Computed values

With r²SCAN0+D4, we obtain for a sulfur atom occupying a fluorine lattice site in fluorite calcium fluoride (1/32 substitution) a theoretical largest energy gap near the Fermi level of 6.167 eV, a theoretical electronic gap between occupied and empty levels of 0.000 eV, a total spin magnetic moment of the cell of 1 Bohr magnetons and a largest atomic spin magnetic moment of 0.653 Bohr magnetons. In the lab, undoped CaF2 (Fm-3m) shows a band gap of 11.8 eV.

Calculations on ordered In$_{0.8}$Ga$_{0.2}$Sb$_{0.8}$P$_{0.2}$ (Imm2, no. 44) with GGA-PBEsol yield a crystallographic density D$_{x}$ of 5.551 g cm⁻³, a mean nearest-neighbour distance of 2.665 angstrom, an a of 4.451 angstrom, a lattice parameter b of 22.45 angstrom, a length of lattice vector c of 6.270 angstrom and an average distance between P and its 4 nearest neighbours of 2.547 angstrom.

With rev-vdW-DF2, we obtain for geikielite (MgTiO3) (R-3) a heat of formation of -3.21 eV per atom. In the lab, it shows a formation enthalpy of -1570 kJ/mol, or -3.26 eV/atom (298 K, Kubaschewski's thermochemical tables).

Calculations on a neutral native aluminum interstitial in ordered In$_{1.5}$Al$_{0.5}$O$_{3}$ (R3, no. 146) (40-site supercell, all Δμ = 0 relative to the elemental phases) with GGA-PBEsol yield a defect formation energy of 1.49 eV.

With GGA-PBE, we obtain for a neutral Al-on-P antisite in Al2PAs (R-3m) (52-atom cell) a density of states within about 0.4 eV of the Fermi energy of 0.298 states/eV per atom.

With r²SCAN, we obtain for Ga$_{2}$ZrScGe$_{2}$ (Amm2, no. 38) an a of 3.968 angstrom, a lattice parameter b of 3.893 angstrom and a length of lattice vector c of 13.89 angstrom.

With rev-vdW-DF2, we obtain for the (010) surface of NbWGe2Si2 (Cm) (6.6 Å film) a workfunction of 4.67 eV.

Calculations on YMg$_{2}$B$_{6}$ (P2/m, no. 10) with GGA-PBEsol yield a density of states within about 0.4 eV of the Fermi energy of 0.203 states/eV per atom.

With MACE-MPA-0 (machine-learned potential), we obtain for the (100) MoSi2-type Al$_{2}$Fe surface (I4/mmm, no. 139) (film thickness 8.9 Å) a surface energy per unit area of 2.03 J/m2.

With MACE-MPA-0 (machine-learned potential), we obtain for In$_{2}$SiGeO$_{7}$ (Cm, no. 8) a Hill shear modulus of 51.87 GPa, a Young's modulus (Voigt–Reuss–Hill average) of 137.2 GPa, a highest Γ-point phonon frequency of the simulation cell of 1009 cm⁻¹ and an enthalpy of mixing ΔH$_{mix}$ from the C2/m end members In$_{2}$Ge$_{2}$O$_{7}$ and In$_{2}$Si$_{2}$O$_{7}$ of 4.514 meV atom⁻¹.

Calculations on a neutral lithium interstitial defect in Mo$_{2}$WTaSe$_{8}$ (P3m1, no. 156) (36-site supercell) with PBE+D3(BJ) yield a largest host-atom relaxation distance of 0.167 angstrom.

With PBE+D3, we obtain for a two-dimensional (2D) nanosheet of ordered CuS$_{0.5}$Te$_{0.5}$ (P4mm, no. 99) (2L) a cleaving energy of 0.81 J/m2.

Calculations on the (001) FeMo$_{2}$ surface (Fmmm, no. 69) (film thickness 6.4 Å) with PW91 yield a density of states within about 0.2 eV of the Fermi energy of 1.010 states/eV per atom, a DOS spin polarization near E$_{F}$ of -2.40 % and a largest atomic spin magnetic moment of 2.373 Bohr magnetons.

Calculations on In4SbAsP2 (P-42m) with r²SCAN (remark: doubtful: it includes the strain energy of another functional's geometry) yield a heat of formation of -0.30 eV per atom.

With LDA, we obtain for the (10$\bar{1}$0) B35 iron germanide surface (film thickness 5.7 Å) a density of states within about 0.2 eV of the Fermi energy of 0.698 states/eV per atom, a DOS spin polarization near E$_{F}$ of -39.40 % and a largest atomic spin magnetic moment of 2.386 Bohr magnetons.

With PET-OMat-S (machine-learned potential), we obtain for a neutral germanium monovacancy (site 5 of 5) in Sn$_{3}$Ge$_{5}$Si$_{4}$ (P3m1, no. 156) (36-site supercell, all Δμ = 0 relative to the elemental phases) a defect formation energy of 0.77 eV.